DFT results

- tetragonal V$_4$N$_3$ (space group I4/mmm): MS-B86bl atomic volume 9.5 Å^3/atom
- tetragonal Sr$_3$Al (space group P4/mmm): HSE atomic volume 43.2 Å^3/atom
- orthorhombic MoCoNiSi$_6$ (space group Imm2): GGA-PBEsol atomic volume 13.7 Å^3/atom
- tetragonal Fe$_4$Co$_3$Pd (space group I4/mmm): GGA-PBEsol atomic volume 11.6 Å^3/atom
- trigonal Pt$_2$Ni$_3$Pb$_4$ (space group P3m1), (0001) plane strained biaxially by -0.75%: SevenNet-0 (machine-learned potential) atomic volume 19.6 Å^3/atom
- tetragonal V$_2$AuAl (space group I4/mmm): PET-MAD-S 1.6 (machine-learned potential) atomic volume 14.3 Å^3/atom
- triclinic C$_{14}$H$_{14}$N$_4$O$_4$ (space group P-1), pressurized to 1 GPa: rVV10 atomic volume 8.7 Å^3/atom [experiment: C14H14N4O4 (P-1) at ambient pressure: volume 9.93 Å³/atom (298 K, diffraction)]
- triclinic SiO$_2$ (space group P1): GGA-PBEsol atomic volume 17.2 Å^3/atom [experiment: volume 14.74 Å³/atom (diffraction)]
- hexagonal Ba$_5$Ga$_5$Sn (space group P-6m2), (0001) plane strained biaxially by +1.2%: r2SCAN+D3(BJ) atomic volume 31.0 Å^3/atom
- tetragonal CsSrBi (space group P4/nmm), pressurized to 2 GPa: GGA-PBEsol atomic volume 43.5 Å^3/atom
- tetragonal Ti$_4$Mo (space group I4/m): GGA-PBEsol atomic volume 16.2 Å^3/atom
- monoclinic ZrW$_2$MoSe$_3$S$_5$ (space group Pm), +1% [100] uniaxial strain: rev-vdW-DF2 atomic volume 20.0 Å^3/atom
- Sn3SiC6 (space group R3m): BEEF-vdW atomic volume 13.7 Å^3/atom
- orthorhombic La$_2$S$_2$Te (space group Immm): HSE atomic volume 36.0 Å^3/atom
- monoclinic Pd$_3$Au$_2$Ga$_2$ (space group C2/m): PET-OMat-S (machine-learned potential) atomic volume 16.7 Å^3/atom
- tetragonal AuAl$_8$ (space group I4/mmm): r²SCAN atomic volume 15.9 Å^3/atom
- MgAl2PbO6 (space group R3): optPBE-vdW atomic volume 10.4 Å^3/atom
- monoclinic Rb$_4$ZnCdGeSn (space group Cm), Cm chemical order, 100% hetero-pairs: PET-OMat-S (machine-learned potential) atomic volume 39.9 Å^3/atom
- monoclinic In$_2$Ti$_2$O$_7$ (space group C2/m), (001) plane strained biaxially by +2%: r²SCAN atomic volume 14.0 Å^3/atom
- Li7Pt2 (space group P-31m): r²SCAN atomic volume 15.4 Å^3/atom
- orthorhombic Si$_2$CGe (space group Pmc2$_1$), (100) plane strained biaxially by -0.5%: CHGNet 0.3.0 (machine-learned potential) (remark: doubtful: it relaxed to a cell whose proportions differ from the given one's by over 8%) atomic volume 14.8 Å^3/atom
- LuScCu2O2Se2 (space group P4mm), at 20 GPa: r²SCAN atomic volume 13.2 Å^3/atom
- In3Ga2AlP6 (space group Pm), at 6 GPa: r²SCAN atomic volume 21.4 Å^3/atom
- tetragonal YFeCd$_5$ (space group P4/mmm), (110) plane strained biaxially by -1.6%: MACE-MPA-0 (machine-learned potential) (remark: not the ground state) atomic volume 22.6 Å^3/atom
- orthorhombic Ga$_2$Al$_3$PAs$_4$ (space group Imm2): GFN1-xTB (tight binding) atomic volume 22.3 Å^3/atom
- tetragonal HgIrLi$_2$ (space group I4/mmm): r²SCAN atomic volume 14.6 Å^3/atom
- rhombohedral CdMgSSe (space group R3m): HSE atomic volume 25.8 Å^3/atom
- triclinic Cu$_2$Ga$_2$STe$_3$ (space group P1): MACE-MPA-0 (machine-learned potential) atomic volume 25.9 Å^3/atom
- tetragonal MnFe$_2$Pt$_2$Ni$_5$ (space group P4/mmm), -0.5% [100] uniaxial strain: CHGNet 0.3.0 (machine-learned potential) atomic volume 12.3 Å^3/atom
- orthorhombic BaNiPb$_2$ (space group Cmcm), -0.5% [100] uniaxial strain: GGA-PBEsol atomic volume 27.3 Å^3/atom
- rhombohedral ordered Sc$_{0.25}$Al$_{0.75}$N (space group R3m): GGA-PBEsol atomic volume 11.4 Å^3/atom
- C (space group P43212): SevenNet-0 (machine-learned potential) atomic volume 5.8 Å^3/atom [experiment: C (Fd-3m): volume 5.67 Å³/atom (diffraction)]